Simulation summary

double perovskite Ca₂MgWO₆
functional: DFT-HSE06
ε(0): 20.3
experiment: static permittivity = 18.37 (polycrystal, microwave dielectric measurement)

La₃InO₆ (R3̄)
functional: DFT-r2SCAN
ε(0): 15.6

HfTi₂O₆ (Pnma)
functional: DFT-HSE06
ε(0): 39.2

Zr₃GeO₈ (I4̄2m)
functional: DFT-r2SCAN
ε(0): 23.1

rhombohedral LaAlO₃ (R3̄c)
functional: DFT-HSE06
ε(0): 26.2
experiment: static permittivity = 23.7 (rhombohedral, polycrystal, orientational average, capacitance)

double perovskite Ba₂MgWO₆
functional: DFT-r2SCAN
ε(0): 20.5
experiment: static permittivity = 19 (complex perovskite, at microwave frequency)

calcium ferrite-type MgAl₂O₄
functional: DFT-r2SCAN
ε(0): 14.9
experiment: MgAl2O4 (spinel, Fd-3m): static permittivity = 8 (single crystal, at 1 MHz)

BiScO3 (R-3)
functional: DFT-r2SCAN
ε(0): 11.7